We ran DD-RSH-CAM with spin-orbit coupling on orthorhombic K$_3$Ag$_2$Cl$_5$ [Imm2] and found that its calculated excess of the smallest direct bandgap over the fundamental bandgap at the DD-RSH-CAM level is 0.00 eV. When rhombohedral GaGe$_3$Te [R$\bar{3}$m] is calculated with r2SCAN+D4, averaged at 300 K, the average effective mass of holes is 0.30 m0. When PtSiSb [P213] is calculated with r2SCAN, the total magnetic moment per atom is 0.00 μ_B/atom. When aphthitalite (K$_3$Na(SO$_4$)$_2$) is calculated with r2SCAN+rVV10, the density is 2.68 g cm⁻³, the energy above the convex hull of competing phases is 73 meV atom⁻¹ and the cohesive energy is 4.35 eV atom⁻¹. As measured, it has a density of 2.66 g/cm³ (aphthitalite). When orthorhombic Cs$_2$O$_2$ [Immm] is calculated with r2SCAN+rVV10, averaged at 300 K, the average effective mass of holes is 1.71 m0. When tetragonal CdZnSi$_2$As$_4$ [I$\bar{4}$] is calculated with r2SCAN, the electron effective mass m* is 0.11 m0. We ran r2SCAN on tetragonal MgF$_2$ [I4/m] and found that its electronic contribution to the dielectric constant is 1.75, its lowest optical phonon frequency at Γ is 119 cm-1 and its ω$_{max}$(Γ) with LO–TO splitting is 602 cm-1. As measured, MgF2 (rutile, P42/mnm) has an electronic permittivity of 1.9. We ran PBEsol on tetragonal LaMgRhIn$_4$ [P4/mmm] and found that its ρ$_{ph}$(300 K) along the most conductive axis is 13.95 micro-ohm cm, its electrical resistivity anisotropy ratio (max/min) is 1.44, its ρ$_{ph}$(77 K) from Ziman's resistivity formula is 3.02 micro-ohm cm, its temperature coefficient of the phonon-limited resistivity at 300 K is 0.35 % per K, its τ$_{Drude}$(300 K) is 15.2 fs and its Drude plasma frequency ω$_p$ from PBEsol is 4.56 eV. When orthorhombic AuTe₂Br [Cmcm, #63] is calculated with r2SCAN+rVV10, the density is 7.67 g cm⁻³, the energy above the convex hull of competing phases is 50 meV atom⁻¹ and the cohesive energy is 2.75 eV atom⁻¹. When orthorhombic NaGaSe$_2$ [Fdd2] is calculated with r2SCAN+rVV10, the ΔH$_f$ is -1.00 eV atom⁻¹. When monoclinic Nb$_3$Se$_5$Br$_7$ [P2$_1$/m] is calculated with r2SCAN+rVV10 with independent particles and HSE06's gap, where absorption reaches 1 per μm (remark: by direct transitions alone, 0.58 eV above the indirect gap), the photon energy at α = 1 × 10⁴ cm⁻¹ is 2.47 eV. We ran r2SCAN on KZn4P3 [R-3m] and found that its density is 4.10 g cm⁻³, its energy above the convex hull of competing phases is -8 meV atom⁻¹ and its cohesive energy is 2.52 eV atom⁻¹. We ran r2SCAN+rVV10 on monoclinic CsTlTeS$_2$ [Cc] and found that its density is 5.51 g cm⁻³, its energy above the convex hull of competing phases is 27 meV atom⁻¹ and its cohesive energy is 3.01 eV atom⁻¹. We ran r2SCAN on rhombohedral AgNbO$_3$ [R3c] and found that its density is 6.73 g cm⁻³, its energy above the convex hull of competing phases is 15 meV atom⁻¹ and its cohesive energy is 5.64 eV atom⁻¹. Measurements on AgNbO3 (phase not stated) find a density of 6.8 g/cm³ (theoretical (X-ray) density). We ran r2SCAN on monoclinic CsNaLi$_3$Cl$_5$ [Pm] and found that its electronic contribution to the dielectric constant is 2.42, its lowest optical phonon frequency at Γ is 45 cm-1, its ω$_{max}$(Γ) with LO–TO splitting is 422 cm-1 and its mean wavenumber of the polar vibrational modes is 85 cm-1. We ran r2SCAN+rVV10 on tetragonal PdIBr [I4$_1$] and found that its ΔH$_f$ is -0.25 eV atom⁻¹. When LuAgTe2 [P-421m] is calculated with r2SCAN+rVV10, the density is 7.96 g cm⁻³, the energy above the convex hull of competing phases is 5 meV atom⁻¹ and the cohesive energy is 4.19 eV atom⁻¹. Experiment gives LuAgTe2 (trigonal, CuScS2 type, P3m1) a density of 8.06 g/cm³ (X-ray). We ran r2SCAN on orthorhombic LuGeF$_7$ [P2$_1$2$_1$2$_1$] and found that its ΔH$_f$ is -3.43 eV atom⁻¹. We ran PBEsol on tetragonal NbAs [P4$_2$mc] and found that its volume per atom is 17.1 Å3/atom. In experiments on NbAs (I41md), the volume is 17.39 Å³/atom (diffraction). We ran r2SCAN on TbInTa2O8 [P2] and found that its ΔH$_f$ is -3.08 eV atom⁻¹. We ran PBEsol on BaMgTl3 [I-4m2] and found that its volume per atom is 30.4 Å3/atom. When hexagonal Cs$_2$KBi [P6$_3$/mmc] is calculated with HSE06, the calculated VBM–CBM gap is 0.49 eV. When cubic BaZrO$_3$ is calculated with r2SCAN, the high-frequency dielectric constant ε$_∞$ (r2SCAN) is 4.49. Experiment gives it an electronic permittivity of 4. When Cs2LiAlCl6 [Fm-3m] is calculated with r2SCAN+rVV10, the calculated E$_g$ (direct) is 4.70 eV.